With r2SCAN+D3(BJ), we obtain for Hf₃S₃Se₂Te (space group R3) a mean atomic volume of 25 Å3/atom.
Calculations on KInSbH (space group R3m) with GGA-PBEsol yield a mean atomic volume of 28 Å3/atom.
Calculations on In2Te3 (space group C2/m) with MACE-MPA-0+D3(BJ) (machine-learned potential) yield a mean atomic volume of 34 Å3/atom. Experimentally, In2Te3 (F-43m) has a volume of 35.18 Å³/atom (diffraction).
Calculations on ordered YGa₁.₅Sc₀.₅N₃ (space group C2) with HSE yield a mean atomic volume of 12 Å3/atom.
Calculations on ordered Si₀.₂₅Ge₀.₇₅S (space group C2) with rev-vdW-DF2 yield a mean atomic volume of 26 Å3/atom.
With r²SCAN, we obtain for Y₂AgSe (space group Cmcm) a mean atomic volume of 25 Å3/atom.
Calculations on ordered Ga₀.₂Al₀.₈N (space group I4̄) with r²SCAN yield a mean atomic volume of 11 Å3/atom.
Calculations on ordered YAl₀.₂₅Ga₀.₇₅O₃ (space group P1̄) with r²SCAN yield a mean atomic volume of 11 Å3/atom.
With HSE, we obtain for Ca₂Nb₄IrPt₃ (space group Amm2) (remark: doubtful: it relaxed to a cell whose proportions differ from the given one's by over 8%) a mean atomic volume of 21 Å3/atom.
With r²SCAN, we obtain for BeGeSb₂ (space group I4̄2d) a mean atomic volume of 25 Å3/atom.
Calculations on ordered Mg₀.₇₅Hg₀.₂₅Se₀.₅Te₀.₅ (space group Amm2) with GGA-PBEsol yield a mean atomic volume of 30 Å3/atom.
With r2SCAN+D3(BJ), we obtain for SrZnO2 (space group P3121) a mean atomic volume of 15 Å3/atom. Measurements on SrZnO2 (Pnma) find a volume of 13.90 Å³/atom (diffraction).
Calculations on Mn₃CrPt₁₂ (space group Im3̄m) with r²SCAN yield a mean atomic volume of 15 Å3/atom.
Calculations on TiS₂I₂ (space group P1̄) with HSE06+D3 yield a mean atomic volume of 29 Å3/atom.
Calculations on MgTi₂C (space group R3̄m) with r²SCAN yield a mean atomic volume of 15 Å3/atom.
With r²SCAN, we obtain for W₃SiGe₅ (space group C2) a mean atomic volume of 15 Å3/atom.